Calculated properties

formula & space group & system & measured & method & remark & result \\
\hline
Cr₂Co₈In₅Ga & I4/mmm, No. 139 & - & - & r2SCAN & - & density of states N(E) averaged over approximately EF ± 0.4 eV 0.779 states/eV per atom; degree of spin polarisation around EF -6.80 %; largest local magnetic moment (spin contribution) 1.853 μ_B \\
Rb2GeClBr5 & I4mm & on the lattice of Cs2GeClBr5 & - & HSE06 & - & theoretical minimum direct energy gap 2.288 eV \\
36H-silicon carbide & P3m1, No. 156 & -0.75% biaxial strain in the (0001) plane & - & r2SCAN & - & strain energy 2.307 meV atom⁻¹; average in-plane stress (tensile positive) -4.840 GPa \\
PbSnGePAs & P1, No. 1 & - & - & LDA & - & B0 51 GPa \\
Na2HgSiS3Se & Cm & - & - & HSE06 & - & theoretical band-gap energy 2.19 eV \\
BaCu₂O₄ & I4₁/a, No. 88 & - & - & MACE-MPA-0 (machine-learned potential) & - & lowest Γ-point phonon frequency excluding acoustic modes (imaginary reported as negative) 99.98 1/cm \\
C4H6Te4 & P21/c & - & - & MN12-SX & - & theoretical band-gap energy 0.00 eV \\
In₆O₃N₂ & C2/m, No. 12 & - & - & r2SCAN & - & density of states N(E) averaged over approximately EF ± 0.4 eV 0.225 states/eV per atom \\
C2H3P & Cmc21 & at 1.5 GPa & - & r2SCAN+D3(BJ) & - & theoretical band-gap energy 3.27 eV \\
Pb₅Se₂I₆ & C2/m, No. 12 & - & - & LDA & doubtful: it includes the strain energy of another functional's geometry & E_f -0.89 eV/atom \\
La₆Pt₂Au & P3̄1m, No. 162 & - & - & PET-OMat-S (machine-learned potential) & without LO-TO splitting & highest optical phonon frequency at Γ 126 1/cm \\
La₄PdO₇ & C2/m, No. 12 & -1% uniaxial strain along [001] & unstrained La4PdO7 (C2/m): volume = 15.51 Å³/atom (diffraction) & PBEsol & - & V/N 15.0 Å³/atom \\